Within DFT (PBEsol), a (11-20)-oriented surface of CuInO2 (copper indium oxide) (P3m1, #156) (3.4 Å film) is found to have an electron affinity of 4.3 eV.
A free-standing 2D crystal of ordered Mg0.5Cd0.5I2 was studied in HSE06@PBE, where its electron affinity equals 3.6 eV.
Within DFT (PBEsol), a free-standing 2D crystal of PbBr2 (lead dibromide) (P63mc, #186) (2 layers) is found to have an electron affinity of 4.1 eV.
A (001)-oriented surface of ordered Ge0.5Si0.5O2 (P21, #4) (21.4 Å film) was studied in DFT (PBE), where its electron affinity equals 5.5 eV.
Within r2SCAN+D3(BJ), a (100)-oriented surface of In2AlSb2As (Imm2, #44) (6.6 Å film) is found to have an electron affinity of 4.6 eV.
A free-standing 2D crystal of α-titanium nitride bromide (1 layer) was studied in RPBE, where its electron affinity equals 5.4 eV.
The (11-20) surface of InF3 (R-3c) (10.8 Å film) was studied in DFT (LDA), where its electron affinity equals 7.1 eV.
A (10-10)-oriented surface of Sr2MgH6 (P-3m1, #164) (9.4 Å film) was studied in DFT (PBEsol), where its electron affinity equals 1.2 eV.
Within hybrid DFT (HSE06), a film, in (100) orientation, of TiO2 (titanium(IV) oxide) (about 9 Å thick) is found to have an electron affinity of 4.8 eV.
A sheet of In4TeSeS2 was studied in DFT (PBE) (remark: doubtful), where its electron affinity equals 4.6 eV.
Within DFT (PBE), the (11-20) surface of GaAl3Sb4 (R3m) (6.6 Å film) is found to have an electron affinity of 4.8 eV.
A (11-20)-oriented surface of ordered ZnS0.75Se0.25 (P3m1, #156) (9.5 Å film) was studied in HSE06@PBE, where its electron affinity equals 3.0 eV.
In experiments on CdS (P63mc), the electron affinity is 4.8 eV (single crystal, photoemission). Within PBE+D3, a (110)-oriented surface of cubic cadmium(II) sulfide (F-43m, #216) (10.4 Å film) is found to have an electron affinity of 4.4 eV.
Within PBEsol+D3, a (11-20)-oriented surface of CuPt-ordered In0.5Ga0.5As (R3m, #160) (8.3 Å film) is found to have an electron affinity of 3.8 eV.
A (11-20)-oriented surface of ordered In0.5Al0.5As0.5Sb0.5 (R3m, #160) (8.8 Å film) was studied in DFT (PBE), where its electron affinity equals 4.0 eV.
A (001)-oriented surface of Li4PH (I41/a, #88) (9.0 Å film) was studied in MS2, where its electron affinity equals 1.7 eV.
Within DFT (PBE), the (110) surface of rock-salt MgSe (Fm-3m) (11.7 Å film) is found to have an electron affinity of 3.8 eV.
In the lab, AlAs (F-43m) shows an electron affinity of 3.5 eV (approximate value). Within DFT (r2SCAN), the (110) surface of zinc-blende AlAs (F-43m) (4.0 Å film) is found to have an electron affinity of 3.6 eV.
A (100)-oriented surface of double perovskite strontium magnesium tungstate (I4/m, #87) (11.1 Å film) was studied in DFT (LDA), where its electron affinity equals 3.7 eV.
Within DFT (PBEsol), a (110)-oriented surface of Sb2AsS2 (C2/m, #12) (3.7 Å film) is found to have an electron affinity of 4.9 eV.
Within r2SCAN+D4, a free-standing 2D crystal of GaSe (gallium monoselenide) is found to have an electron affinity of 3.5 eV.
The (110) surface of PbSn4Se5 (I4/mmm) (6.0 Å film) was studied in DFT (PBE), where its electron affinity equals 3.3 eV.
Within DFT (PBEsol), the (11-20) surface of In4AlP5 (R3m) (6.2 Å film) is found to have an electron affinity of 4.7 eV.
Within DFT (PBEsol), a (010)-oriented surface of ordered Sn0.5Ge0.5O2 (Cmmm, #65) (9.8 Å film) is found to have an electron affinity of 6.3 eV.